Computed values

F$_{3}$H$_{6}$O$_{3}$V [R3m] | r2SCANh | largest spin moment on one atom: 1.869 μB
CuV$_{2}$O$_{6}$ (copper vanadium oxide) [P$\bar{1}$], (001) biaxial strain, ε = -0.8% | PBEsol+U | largest spin moment on one atom: 0.677 μB; vs observed: unstrained CuV2O6 (triclinic, P-1): ordered moment 0.7 μB (for Cu, 0 K, powder neutron diffraction with NMR extrapolation)
Sr$_{2}$VO$_{3}$ (strontium vanadium oxide) [C2/m] | hybrid DFT (HSE06) | largest spin moment on one atom: 2.540 μB
intermetallic Ti$_{5}$Cu$_{7}$ [P$\bar{3}$m1] | DFT (PBEsol) (remark: doubtful) | largest spin moment on one atom: 0.527 μB
CdMnSSe [Pmm2], FM | revPBE0 | largest spin moment on one atom: 4.508 μB
Gd$_{6}$UO$_{12}$ (gadolinium uranium oxide) [R$\bar{3}$] | DFT (r2SCAN) | largest spin moment on one atom: 6.748 μB
CoSnBr$_{6}$ (cobalt tin bromide) [R$\bar{3}$] | N12 | largest spin moment on one atom: 2.229 μB
Ni$_{2}$Ti$_{3}$O$_{8}$ (nickel titanium oxide) [C2/m] | TASK | largest spin moment on one atom: 1.685 μB
C$_{16}$H$_{28}$CuN$_{2}$O$_{2}$ [C2/c], (100) biaxial strain, ε = -1.5% | HSE06+D3 | largest spin moment on one atom: 0.692 μB
BaFeRhO$_{6}$ (barium iron rhodium oxide) [P312], external pressure of 1.5 GPa | DFT (r2SCAN) | largest spin moment on one atom: 2.190 μB
CrNi6P [P4/mmm] | MVS | largest spin moment on one atom: 2.959 μB
ClGdO [P4/nmm], [001] axis strained uniaxially by +1.5% | hybrid DFT (HSE06) | largest spin moment on one atom: 6.847 μB
SrCu$_{2}$BiF$_{8}$ (strontium copper bismuth fluoride) [P$\bar{1}$] | hybrid DFT (HSE06) | largest spin moment on one atom: 0.441 μB
VOCl, sheet, +2.4% biaxial strain in its plane | DFT (r2SCAN) | largest spin moment on one atom: 1.883 μB | energy relative to the unstrained cell: 10.53 meV/atom | mean in-plane stress, positive in tension: 3.496 N/m
ZnCoSe$_{2}$ (zinc cobalt selenide) [P$\bar{4}$m2] | HSE12s | largest spin moment on one atom: 2.663 μB
Li2MnSiSe4 [I-42m], +2.25% biaxial strain in the (001) plane | MS2 | largest spin moment on one atom: 4.318 μB